Relaxed structures from a DFT study of As on S's site in Sb2S3 (Pnma)

They can include metastable forms and reference structures, such as a clean host or a free molecule. Learned potentials proposed many of the starting structures, and made any amorphous part.

A periodic cell (AsS35Sb24, charge +4, atomic moments summing to 0.5 μB), relaxed in r2SCAN+rVV10 with forces of up to 0.17 eV/Å left:
60
Lattice="0 0 -11.2231 0 -11.4668 0 -11.522 0 0" pbc="T T T"
Sb -7.716 -10.318 -11.198
Sb -3.863 -10.326 -11.217
Sb -5.773 -7.018 -10.643
Sb -9.614 -6.994 -10.21
Sb -1.916 -6.973 -10.2
S -9.628 -1.518 -10.172
S -1.931 -1.481 -10.163
S -5.791 -1.433 -10.248
S -5.77 -9.187 -9.484
S -9.619 -9.28 -9.385
S -1.932 -9.253 -9.369
Sb -7.665 -2.699 -9.127
Sb -3.882 -2.665 -9.115
Sb -0.024 -2.556 -8.78
S -7.775 -6.263 -8.713
S -3.757 -6.25 -8.704
S -0.006 -6.27 -8.538
S -7.633 -0.678 -7.394
S -3.89 -0.655 -7.402
S -11.521 -0.545 -7.344
Sb -3.833 -8.317 -7.178
Sb -11.512 -8.397 -7.089
Sb -7.672 -8.306 -7.146
S -9.594 -3.491 -6.627
S -1.929 -3.484 -6.626
S -5.732 -3.595 -6.47
S -5.759 -7.102 -5.97
S -9.594 -7.259 -5.831
S -1.909 -7.291 -5.829
Sb -5.762 -1.134 -5.778
Sb -9.583 -1.207 -5.603
Sb -1.918 -1.193 -5.611
Sb -11.506 -4.474 -5.136
Sb -7.528 -4.616 -4.886
Sb -3.941 -4.592 -4.886
S -0.02 -10.153 -4.615
S -7.729 -10.026 -4.516
S -3.841 -10.011 -4.528
S -0.001 -2.302 -3.935
S -7.751 -2.404 -3.786
S -3.728 -2.4 -3.748
Sb -9.659 -8.966 -3.383
Sb -1.899 -8.971 -3.384
Sb -5.774 -8.925 -3.166
S -5.741 -5.218 -3.08
S -9.707 -5.212 -2.974
S -1.773 -5.245 -2.928
S -9.63 -10.97 -1.754
S -1.93 -10.991 -1.768
S -5.775 -10.975 -1.744
As -11.489 -6.025 -1.723
Sb -1.992 -3.006 -1.658
Sb -5.736 -3.093 -1.614
Sb -9.482 -3.003 -1.649
S -3.853 -8.054 -0.997
S -7.694 -8.041 -0.979
S -7.657 -4.211 -0.353
S -11.45 -4.275 -0.293
S -3.814 -4.201 -0.345
Sb -0.031 -10.493 -0.078

A periodic cell (AsS35Sb24, charge -1), relaxed in r2SCAN+rVV10 with forces of up to 0.18 eV/Å left:
60
Lattice="0 0 -11.2231 0 -11.4668 0 -11.522 0 0" pbc="T T T"
Sb -5.758 -6.957 -10.512
Sb -9.646 -6.813 -10.392
Sb -1.867 -6.813 -10.399
S -9.612 -1.457 -10.171
S -5.785 -1.455 -10.172
S -1.95 -1.46 -10.166
S -5.759 -9.188 -9.48
S -9.596 -9.131 -9.486
S -1.931 -9.134 -9.5
Sb -7.701 -2.558 -8.915
Sb -3.86 -2.56 -8.915
Sb -0.013 -2.56 -8.887
S -7.655 -6.243 -8.72
S -3.857 -6.242 -8.718
As -0.004 -5.98 -8.617
S -7.688 -0.54 -7.391
S -3.856 -0.541 -7.392
S -0.011 -0.515 -7.384
Sb -7.661 -8.258 -7.181
Sb -3.827 -8.255 -7.177
Sb -11.501 -8.221 -7.212
S -9.61 -3.435 -6.624
S -5.759 -3.443 -6.604
S -1.911 -3.44 -6.624
S -9.557 -7.191 -5.886
S -5.739 -7.17 -5.916
S -1.921 -7.199 -5.876
Sb -9.614 -1.152 -5.639
Sb -5.772 -1.166 -5.623
Sb -1.933 -1.154 -5.64
Sb -11.518 -4.564 -4.87
Sb -7.676 -4.571 -4.865
Sb -3.832 -4.573 -4.863
S -7.72 -10.078 -4.575
S -3.838 -10.079 -4.57
S -0.016 -10.071 -4.532
S -7.686 -2.295 -3.886
S -3.842 -2.296 -3.886
S -0.004 -2.291 -3.891
Sb -9.609 -8.979 -3.295
Sb -1.94 -8.974 -3.295
Sb -5.773 -9.009 -3.216
S -9.597 -5.198 -3.111
S -5.753 -5.2 -3.11
S -1.912 -5.192 -3.108
S -5.77 -11.069 -1.774
S -9.616 -10.991 -1.756
S -1.912 -10.991 -1.752
Sb -9.577 -3.176 -1.598
Sb -5.744 -3.17 -1.591
Sb -1.909 -3.167 -1.593
S -7.63 -8.099 -1.086
S -3.902 -8.108 -1.102
S -11.521 -8.019 -1.026
S -11.501 -4.263 -0.332
S -7.657 -4.288 -0.342
S -3.824 -4.275 -0.336
Sb -7.698 -10.316 -0.038
Sb -3.83 -10.314 -0.032
Sb -0.005 -10.248 -0.005

A periodic cell (AsS35Sb24, charge +1), relaxed in r2SCAN+rVV10 with forces of up to 0.20 eV/Å left:
60
Lattice="0 0 -11.2231 0 -11.4668 0 -11.522 0 0" pbc="T T T"
Sb -2.089 -7.031 -10.523
Sb -5.783 -6.897 -10.516
Sb -9.59 -6.843 -10.348
S -9.605 -1.415 -10.175
S -5.745 -1.43 -10.182
S -1.933 -1.45 -10.175
S -9.568 -9.17 -9.481
S -5.805 -9.17 -9.506
S -1.918 -9.226 -9.413
Sb -11.513 -2.498 -8.884
Sb -7.68 -2.477 -8.885
Sb -3.842 -2.543 -8.89
S -7.595 -6.22 -8.77
S -3.887 -6.309 -8.746
As -10.972 -6.057 -8.096
Sb -7.653 -8.302 -7.366
S -11.518 -0.499 -7.353
S -7.666 -0.476 -7.359
S -3.84 -0.535 -7.371
Sb -0.2 -8.46 -7.326
Sb -3.916 -8.352 -7.165
S -9.582 -3.378 -6.601
S -5.75 -3.427 -6.606
S -1.902 -3.424 -6.614
S -9.747 -6.98 -6.337
S -5.785 -7.192 -5.958
S -1.994 -7.288 -5.928
Sb -5.746 -1.164 -5.606
Sb -1.933 -1.167 -5.602
Sb -9.603 -1.128 -5.587
Sb -7.666 -4.527 -4.855
Sb -3.829 -4.55 -4.87
Sb -0.002 -4.523 -4.841
S -3.892 -10.069 -4.61
S -7.75 -9.891 -4.574
S -0.021 -10.019 -4.516
S -11.509 -2.261 -3.859
S -3.828 -2.294 -3.868
S -7.666 -2.281 -3.835
Sb -5.808 -8.879 -3.377
Sb -1.955 -8.923 -3.395
Sb -9.669 -8.884 -3.139
S -9.588 -5.234 -3.124
S -5.74 -5.217 -3.122
S -1.893 -5.221 -3.118
S -9.619 -10.958 -1.783
S -1.954 -10.975 -1.793
S -5.714 -10.926 -1.802
Sb -9.577 -3.248 -1.561
Sb -5.717 -3.224 -1.577
Sb -1.877 -3.238 -1.541
S -7.666 -8.07 -1.1
S -0.031 -8.061 -1.021
S -3.766 -7.999 -0.928
S -3.785 -4.361 -0.302
S -11.482 -4.344 -0.279
S -7.631 -4.308 -0.31
Sb -3.875 -10.402 -0.098
Sb -0.043 -10.33 -0.066
Sb -7.696 -10.28 -0.007

A periodic cell (AsS35Sb24, atomic moments summing to 0.6 μB), relaxed in r2SCAN+rVV10:
60
Lattice="0 0 -11.2231 0 -11.4668 0 -11.522 0 0" pbc="T T T"
Sb -5.801 -6.951 -10.485
Sb -9.664 -6.834 -10.403
Sb -1.956 -6.951 -10.343
S -9.59 -1.43 -10.184
S -5.756 -1.449 -10.186
S -1.932 -1.448 -10.177
S -9.604 -9.153 -9.505
S -5.784 -9.194 -9.476
S -1.941 -9.221 -9.431
Sb -3.835 -2.552 -8.916
Sb -11.514 -2.526 -8.901
Sb -7.68 -2.531 -8.918
S -3.868 -6.283 -8.708
S -7.689 -6.243 -8.717
As -0.024 -6.036 -8.633
S -11.509 -0.504 -7.385
S -7.665 -0.521 -7.389
S -3.833 -0.535 -7.391
Sb -7.686 -8.27 -7.185
Sb -0.034 -8.29 -7.209
Sb -3.862 -8.32 -7.129
S -9.587 -3.422 -6.628
S -5.741 -3.438 -6.619
S -1.887 -3.422 -6.635
S -9.619 -7.164 -5.948
S -5.763 -7.159 -5.929
S -1.942 -7.217 -5.889
Sb -9.588 -1.153 -5.639
Sb -5.74 -1.171 -5.63
Sb -1.908 -1.155 -5.64
Sb -11.491 -4.542 -4.865
Sb -7.644 -4.549 -4.868
Sb -3.805 -4.549 -4.871
S -7.721 -10.021 -4.557
S -3.858 -10.044 -4.577
S -0.017 -10.061 -4.521
S -11.501 -2.277 -3.884
S -7.657 -2.288 -3.878
S -3.819 -2.284 -3.891
Sb -9.627 -8.927 -3.295
Sb -1.942 -8.946 -3.3
Sb -5.784 -8.957 -3.23
S -9.573 -5.196 -3.124
S -5.726 -5.209 -3.125
S -1.892 -5.195 -3.121
S -5.748 -11.013 -1.783
S -1.946 -10.977 -1.769
S -9.622 -10.94 -1.767
Sb -9.556 -3.182 -1.601
Sb -5.713 -3.205 -1.58
Sb -1.887 -3.184 -1.589
S -7.632 -8.066 -1.095
S -3.876 -8.057 -1.042
S -0.053 -8.015 -1.002
S -11.478 -4.279 -0.341
S -7.633 -4.298 -0.338
S -3.781 -4.321 -0.324
Sb -7.727 -10.278 -0.015
Sb -3.869 -10.33 -0.044
Sb -0.032 -10.272 -0.017

A periodic cell (AsS35Sb24, charge +3), relaxed in r2SCAN+rVV10 with forces of up to 0.13 eV/Å left:
60
Lattice="0 0 -11.2231 0 -11.4668 0 -11.522 0 0" pbc="T T T"
Sb -9.594 -7.102 -10.891
Sb -5.71 -6.917 -10.467
Sb -2.109 -6.858 -10.509
S -9.633 -1.39 -10.182
S -5.778 -1.416 -10.196
S -1.959 -1.405 -10.181
S -9.658 -9.257 -9.663
S -5.901 -9.114 -9.405
S -1.792 -9.095 -9.421
Sb -7.703 -2.471 -8.874
Sb -3.868 -2.508 -8.881
Sb -0.024 -2.464 -8.89
S -3.861 -6.264 -8.726
S -8.113 -6.298 -8.622
As -10.216 -6.037 -7.667
Sb -0.006 -8.49 -7.465
S -7.693 -0.472 -7.353
S -3.868 -0.508 -7.366
S -0.016 -0.479 -7.342
Sb -7.61 -8.461 -7.19
Sb -3.773 -8.398 -7.248
S -5.783 -3.435 -6.631
S -1.921 -3.433 -6.626
S -9.587 -3.325 -6.578
S -1.814 -7.267 -6.128
S -5.731 -7.226 -6.038
S -9.572 -7.258 -5.865
Sb -5.766 -1.186 -5.609
Sb -1.961 -1.189 -5.608
Sb -9.624 -1.093 -5.571
Sb -3.849 -4.535 -4.899
Sb -7.694 -4.51 -4.823
Sb -0.023 -4.505 -4.798
S -3.898 -10.009 -4.688
S -7.696 -9.921 -4.622
S -0.091 -10.103 -4.467
S -3.856 -2.299 -3.875
S -7.681 -2.273 -3.799
S -0.015 -2.246 -3.841
Sb -5.763 -8.759 -3.564
Sb -1.976 -8.881 -3.441
Sb -9.729 -8.983 -3.186
S -9.62 -5.215 -3.087
S -5.756 -5.228 -3.127
S -1.913 -5.209 -3.131
S -9.578 -11.027 -1.786
S -2.089 -10.89 -1.814
S -5.747 -10.793 -1.82
Sb -5.779 -3.253 -1.568
Sb -9.606 -3.209 -1.545
Sb -1.903 -3.231 -1.531
S -0.046 -8.117 -1.153
S -7.708 -8.034 -1.045
S -3.857 -7.877 -0.832
S -3.8 -4.368 -0.268
S -11.511 -4.317 -0.265
S -7.69 -4.324 -0.283
Sb -3.898 -10.391 -0.129
Sb -7.689 -10.388 -0.026
Sb -0.014 -10.382 -0.049

A periodic cell (AsS35Sb24, charge +2, atomic moments summing to 0.6 μB), relaxed in r2SCAN+rVV10 with forces of up to 0.11 eV/Å left:
60
Lattice="0 0 -11.2231 0 -11.4668 0 -11.522 0 0" pbc="T T T"
Sb -7.698 -10.322 -11.204
Sb -9.488 -6.992 -10.522
Sb -2.073 -6.996 -10.54
Sb -5.734 -6.847 -10.438
S -9.609 -1.415 -10.179
S -5.755 -1.425 -10.188
S -1.933 -1.433 -10.181
S -9.592 -9.222 -9.471
S -5.812 -9.142 -9.46
S -1.898 -9.196 -9.416
Sb -11.52 -2.491 -8.892
Sb -7.684 -2.48 -8.878
Sb -3.847 -2.518 -8.887
S -7.629 -6.236 -8.78
S -3.853 -6.286 -8.715
As -10.814 -6.088 -8.013
Sb -7.607 -8.332 -7.369
S -11.519 -0.499 -7.356
S -7.667 -0.471 -7.36
S -3.838 -0.515 -7.367
Sb -0.173 -8.502 -7.321
Sb -3.869 -8.356 -7.177
S -9.575 -3.367 -6.605
S -5.75 -3.418 -6.616
S -1.906 -3.424 -6.612
S -9.706 -7.057 -6.26
S -1.95 -7.275 -5.954
S -5.766 -7.204 -5.971
Sb -5.747 -1.163 -5.606
Sb -1.93 -1.171 -5.609
Sb -9.594 -1.126 -5.594
Sb -7.67 -4.519 -4.86
Sb -3.832 -4.538 -4.874
Sb -0.005 -4.51 -4.819
S -3.905 -10.039 -4.592
S -7.755 -9.881 -4.595
S -0.043 -10.045 -4.479
S -3.833 -2.29 -3.862
S -11.51 -2.254 -3.847
S -7.666 -2.277 -3.838
Sb -5.805 -8.819 -3.462
Sb -1.958 -8.895 -3.375
Sb -9.694 -8.907 -3.16
S -9.586 -5.233 -3.125
S -5.744 -5.224 -3.129
S -1.897 -5.22 -3.121
S -9.597 -10.961 -1.766
S -1.985 -10.949 -1.784
S -5.762 -10.835 -1.792
Sb -9.586 -3.247 -1.558
Sb -5.73 -3.247 -1.578
Sb -1.873 -3.238 -1.539
S -0.013 -8.067 -1.026
S -7.726 -8.014 -0.988
S -3.771 -7.967 -0.906
S -3.786 -4.359 -0.295
S -11.481 -4.349 -0.278
S -7.654 -4.33 -0.296
Sb -3.88 -10.38 -0.097
Sb -0.051 -10.348 -0.05

A periodic cell (AsS35Sb24, charge +5), relaxed in r2SCAN+rVV10 with forces of up to 0.14 eV/Å left:
60
Lattice="0 0 -11.2231 0 -11.4668 0 -11.522 0 0" pbc="T T T"
Sb -3.835 -10.27 -11.187
Sb -0.009 -10.098 -11.204
Sb -2.189 -6.811 -10.574
Sb -5.845 -6.832 -10.361
S -5.806 -1.379 -10.175
S -2.003 -1.355 -10.203
S -9.666 -1.322 -10.145
S -5.853 -9.129 -9.466
S -1.872 -9.046 -9.543
S -9.64 -8.814 -9.322
Sb -3.89 -2.546 -9.039
Sb -0.054 -2.487 -8.959
Sb -7.745 -2.471 -8.904
S -3.922 -6.246 -8.714
As -9.816 -6.679 -8.649
S -7.603 -6.194 -8.342
S -3.883 -0.645 -7.296
S -0.089 -0.572 -7.294
S -7.693 -0.512 -7.291
Sb -7.491 -8.544 -7.156
Sb -3.764 -8.373 -7.248
Sb -0.145 -8.95 -6.807
S -9.627 -3.471 -6.626
S -1.923 -3.575 -6.515
S -5.823 -3.545 -6.518
S -9.778 -7.264 -6.31
S -1.828 -7.233 -6.093
S -5.62 -7.304 -5.908
Sb -9.637 -1.253 -5.577
Sb -2.011 -1.267 -5.582
Sb -5.8 -1.225 -5.586
Sb -7.61 -4.556 -4.93
Sb -0.137 -4.555 -4.886
Sb -3.885 -4.662 -4.762
S -7.643 -9.955 -4.625
S -3.833 -10.127 -4.55
S -0.09 -10.069 -4.501
S -7.758 -2.372 -3.805
S -3.879 -2.395 -3.766
S -0.001 -2.37 -3.762
Sb -5.704 -8.835 -3.462
Sb -2.031 -8.855 -3.331
Sb -9.529 -8.908 -3.238
S -5.815 -5.272 -3.07
S -1.937 -5.277 -3.061
S -9.621 -5.304 -2.819
S -9.605 -10.907 -1.83
S -5.768 -10.827 -1.719
S -1.892 -10.81 -1.69
Sb -5.792 -3.222 -1.618
Sb -1.965 -3.21 -1.633
Sb -9.626 -3.039 -1.562
S -7.712 -7.947 -1.246
S -0.032 -7.92 -1.234
S -3.894 -7.872 -0.892
Sb -9.642 -6.317 -0.53
S -3.863 -4.302 -0.281
S -11.494 -4.214 -0.22
S -7.729 -4.213 -0.194
Sb -7.679 -10.204 -0.103

A periodic cell (AsS35Sb24, charge +4, atomic moments summing to 0.6 μB), relaxed in r2SCAN+rVV10:
60
Lattice="0 0 -11.2231 0 -11.4668 0 -11.522 0 0" pbc="T T T"
Sb -0.029 -10.208 -11.179
Sb -3.874 -10.267 -11.133
Sb -2.189 -6.862 -10.519
Sb -5.91 -6.865 -10.314
S -5.812 -1.401 -10.201
S -1.963 -1.373 -10.216
S -9.646 -1.342 -10.129
S -5.843 -9.168 -9.451
S -1.876 -9.061 -9.461
S -9.577 -9.121 -9.374
As -9.875 -6.932 -9.161
Sb -3.875 -2.511 -9.014
Sb -7.725 -2.491 -8.905
Sb -0.051 -2.481 -8.93
S -3.956 -6.236 -8.689
S -7.796 -6.281 -8.463
S -3.872 -0.557 -7.37
S -7.677 -0.512 -7.321
S -0.075 -0.526 -7.326
Sb -3.798 -8.33 -7.208
Sb -7.642 -8.472 -6.948
Sb -0.001 -8.727 -6.683
S -5.764 -3.49 -6.567
S -1.957 -3.497 -6.573
S -9.615 -3.436 -6.642
S -1.827 -7.164 -6.051
S -5.71 -7.229 -5.89
S -9.643 -7.297 -5.828
Sb -9.624 -1.217 -5.588
Sb -5.785 -1.183 -5.645
Sb -1.977 -1.207 -5.644
Sb -7.638 -4.546 -4.944
Sb -0.075 -4.538 -4.917
Sb -3.863 -4.619 -4.822
S -3.845 -10.057 -4.538
S -0.104 -10.062 -4.473
S -7.643 -10.03 -4.526
S -7.711 -2.316 -3.872
S -0.018 -2.311 -3.842
S -3.858 -2.39 -3.735
Sb -5.722 -8.872 -3.354
Sb -9.568 -8.936 -3.206
Sb -2.038 -8.87 -3.227
S -5.816 -5.268 -3.116
S -1.893 -5.27 -3.107
S -9.613 -5.133 -3.075
S -9.635 -10.958 -1.762
S -1.929 -10.853 -1.686
S -5.728 -10.845 -1.69
Sb -5.754 -3.235 -1.674
Sb -1.962 -3.219 -1.684
Sb -9.615 -2.989 -1.647
S -7.711 -7.995 -1.118
S -0.048 -7.964 -1.115
S -3.873 -7.897 -0.878
Sb -9.643 -6.286 -0.582
S -3.843 -4.288 -0.331
S -11.421 -4.237 -0.284
S -7.783 -4.231 -0.274
Sb -7.716 -10.267 -0.01

A periodic cell (AsS71Sb48, atomic moments summing to 0.6 μB), relaxed in r2SCAN+rVV10:
120
Lattice="0 11.4668 -11.2231 0 -11.4668 -11.2231 -11.522 0 -11.2231" pbc="T T T"
S -11.515 -0.504 -29.83
Sb -11.505 3.208 -29.646
Sb -9.593 -1.163 -28.08
Sb -11.517 -4.551 -27.298
S -11.504 1.449 -27.013
S -7.625 1.43 -27.035
S -11.516 -2.283 -26.316
S -7.681 -2.286 -26.319
Sb -9.597 2.538 -25.752
S -9.597 -5.202 -25.55
S -9.596 6.258 -25.549
S -9.566 0.508 -24.244
S -5.746 0.528 -24.216
Sb -9.601 -3.182 -24.027
Sb -5.761 -3.185 -24.03
As -11.507 3.635 -23.645
S -11.515 -8.019 -23.451
S -7.667 3.455 -23.451
S -11.519 -4.277 -22.757
S -7.679 -4.281 -22.762
S -11.52 7.211 -22.753
S -7.685 7.178 -22.764
Sb -11.513 -10.283 -22.464
Sb -11.513 1.198 -22.536
Sb -7.666 1.185 -22.477
Sb -3.83 1.182 -22.468
Sb -9.588 -6.896 -21.691
Sb -9.579 4.553 -21.675
Sb -5.735 4.564 -21.696
S -9.586 -1.426 -21.396
S -5.755 -1.431 -21.394
S -1.916 -1.424 -21.396
S -9.589 10.04 -21.399
S -9.597 -9.161 -20.703
S -9.594 2.296 -20.698
S -5.747 2.301 -20.706
S -1.904 2.304 -20.701
Sb -11.512 -2.518 -20.139
Sb -7.675 -2.531 -20.133
Sb -3.832 -2.524 -20.129
Sb -11.511 8.948 -20.137
Sb -7.67 8.937 -20.134
S -11.492 5.229 -19.962
S -11.514 -6.238 -19.934
S -7.68 -6.247 -19.936
S -3.874 -6.224 -19.927
S -7.646 5.228 -19.932
S -3.828 5.22 -19.935
S -11.516 -0.505 -18.606
S -7.674 -0.513 -18.603
S -3.834 -0.506 -18.6
S -7.676 10.954 -18.608
Sb -7.668 -8.266 -18.401
Sb -11.507 3.196 -18.425
Sb -7.674 3.196 -18.421
Sb -3.83 3.199 -18.405
S -9.598 -3.428 -17.834
S -5.754 -3.426 -17.827
S -1.913 -3.424 -17.838
S -9.597 8.04 -17.841
S -5.758 8.034 -17.837
S -1.906 -7.155 -17.179
S -9.592 4.303 -17.166
S -5.758 4.305 -17.158
S -9.596 -7.173 -17.139
S -5.762 -7.169 -17.135
S -1.908 4.286 -17.132
Sb -9.595 -1.159 -16.855
Sb -1.911 -1.162 -16.854
Sb -5.761 10.308 -16.855
Sb -5.753 -1.155 -16.848
Sb -11.517 -4.553 -16.079
Sb -7.674 -4.551 -16.08
Sb -3.837 -4.549 -16.078
Sb -7.675 6.914 -16.082
Sb -3.838 6.917 -16.08
S -3.821 -10.019 -15.789
S -11.513 1.459 -15.792
S -7.679 1.459 -15.785
S -3.864 1.455 -15.797
S -11.516 -2.287 -15.093
S -7.677 -2.285 -15.088
S -3.832 -2.283 -15.089
S -3.837 9.181 -15.094
Sb -5.749 -8.928 -14.542
Sb -1.913 -8.919 -14.525
Sb -5.759 2.549 -14.52
Sb -1.884 2.52 -14.521
Sb -9.598 2.551 -14.514
S -5.755 -5.208 -14.329
S -1.912 -5.204 -14.327
S -5.757 6.262 -14.33
S -1.915 6.261 -14.324
S -1.906 -10.933 -12.998
S -9.597 0.528 -13
S -5.753 0.533 -12.991
S -1.926 0.503 -13.014
Sb -9.597 -3.184 -12.812
Sb -5.76 -3.192 -12.805
Sb -1.919 -3.185 -12.804
Sb -1.922 8.287 -12.81
S -3.825 -8.018 -12.224
S -7.682 3.449 -12.229
S -3.826 3.457 -12.23
S -3.837 -4.285 -11.541
S -3.838 7.189 -11.541
Sb -7.679 1.185 -11.246
Sb -3.839 1.196 -11.238
Sb -1.908 -6.897 -10.466
Sb -5.744 4.58 -10.457
Sb -1.869 4.58 -10.492
S -5.751 -1.438 -10.176
S -1.919 -1.431 -10.173
S -5.754 2.304 -9.488
S -1.904 2.327 -9.486
Sb -3.83 -2.536 -8.91
S -3.838 -0.516 -7.385
Sb -3.837 3.222 -7.214
S -1.911 -3.43 -6.615
Sb -1.917 -1.161 -5.635

A periodic cell (AsS71Sb48, charge -1), relaxed in r2SCAN+rVV10:
120
Lattice="0 11.4668 -11.2231 0 -11.4668 -11.2231 -11.522 0 -11.2231" pbc="T T T"
S -11.517 -0.509 -29.831
Sb -11.517 3.217 -29.633
Sb -9.597 -1.159 -28.073
Sb -11.518 -4.554 -27.295
S -7.615 1.409 -27.031
S -11.516 -2.28 -26.316
S -7.683 -2.283 -26.323
Sb -9.604 2.535 -25.71
S -9.598 -5.203 -25.547
S -9.594 6.261 -25.539
S -9.573 0.495 -24.222
S -5.745 0.516 -24.211
Sb -9.599 -3.185 -24.018
Sb -5.763 -3.175 -24.025
As -11.512 3.553 -23.619
S -7.662 3.447 -23.471
S -11.51 -8.023 -23.434
S -11.517 -4.279 -22.756
S -7.679 -4.284 -22.76
S -11.517 7.217 -22.758
S -7.665 7.196 -22.769
Sb -7.675 1.192 -22.464
Sb -3.84 1.191 -22.47
Sb -11.516 -10.284 -22.443
Sb -9.645 4.561 -21.84
Sb -9.583 -6.911 -21.683
Sb -5.77 4.595 -21.621
S -9.585 -1.442 -21.383
S -5.76 -1.443 -21.384
S -1.92 -1.441 -21.385
S -9.592 10.025 -21.385
S -9.6 -9.166 -20.68
S -9.582 2.339 -20.73
S -5.752 2.302 -20.695
S -1.911 2.297 -20.687
Sb -11.517 -2.528 -20.122
Sb -7.676 -2.546 -20.121
Sb -3.838 -2.543 -20.125
Sb -11.517 8.931 -20.127
Sb -7.672 8.923 -20.126
S -11.511 5.238 -20.012
S -11.519 -6.236 -19.924
S -7.685 -6.249 -19.898
S -3.901 -6.189 -19.886
S -3.825 5.213 -19.911
S -7.598 5.27 -19.899
S -11.516 -0.505 -18.607
S -7.676 -0.518 -18.605
S -3.838 -0.519 -18.606
S -7.672 10.948 -18.606
Sb -11.51 3.254 -18.479
Sb -7.672 -8.283 -18.359
Sb -3.833 3.19 -18.365
Sb -7.669 3.254 -18.45
S -9.6 -3.432 -17.833
S -5.752 -3.434 -17.83
S -1.915 -3.427 -17.838
S -9.598 8.041 -17.838
S -5.76 8.035 -17.831
S -1.901 -7.146 -17.168
S -9.598 4.322 -17.171
S -9.6 -7.168 -17.127
S -5.774 -7.189 -17.091
S -5.732 4.285 -17.098
S -1.915 4.301 -17.126
Sb -9.593 -1.16 -16.856
Sb -1.912 -1.16 -16.85
Sb -5.744 -1.155 -16.848
Sb -5.766 10.314 -16.849
Sb -11.517 -4.551 -16.071
Sb -7.666 -4.555 -16.073
Sb -3.836 -4.553 -16.083
Sb -7.677 6.915 -16.085
Sb -3.846 6.915 -16.073
S -3.801 -10.031 -15.786
S -11.509 1.445 -15.785
S -7.703 1.434 -15.786
S -3.896 1.409 -15.804
S 0.001 1.46 -15.765
S -11.517 -2.288 -15.083
S -7.676 -2.287 -15.085
S -3.827 -2.285 -15.098
S -3.835 9.182 -15.085
Sb -5.772 2.522 -14.55
Sb -5.739 -8.945 -14.549
Sb -1.903 -8.933 -14.513
Sb -9.6 2.534 -14.509
Sb -1.916 2.535 -14.479
S -5.75 -5.197 -14.322
S -1.913 -5.203 -14.322
S -5.762 6.268 -14.324
S -1.92 6.262 -14.316
S -1.899 -10.946 -12.983
S -9.603 0.521 -12.98
S -5.765 0.527 -12.978
S -1.945 0.489 -12.999
Sb -9.589 -3.172 -12.814
Sb -5.75 -3.173 -12.8
Sb -1.915 -3.183 -12.797
Sb -1.925 8.295 -12.813
S -3.811 -8.021 -12.225
S -3.848 3.45 -12.24
S -7.693 3.452 -12.209
S -3.831 -4.282 -11.537
S -3.846 7.195 -11.546
Sb 0 1.174 -11.265
Sb -7.675 1.192 -11.239
Sb -3.832 1.194 -11.233
Sb -1.863 4.555 -10.62
Sb -1.921 -6.909 -10.457
Sb -5.739 4.606 -10.365
S -5.751 -1.442 -10.16
S -1.927 -1.444 -10.159
S -5.755 2.306 -9.459
S -1.927 2.34 -9.498
Sb -3.835 -2.545 -8.897
S -3.833 -0.516 -7.383
Sb -3.834 3.253 -7.224
S -1.912 -3.43 -6.61
Sb -1.919 -1.157 -5.633
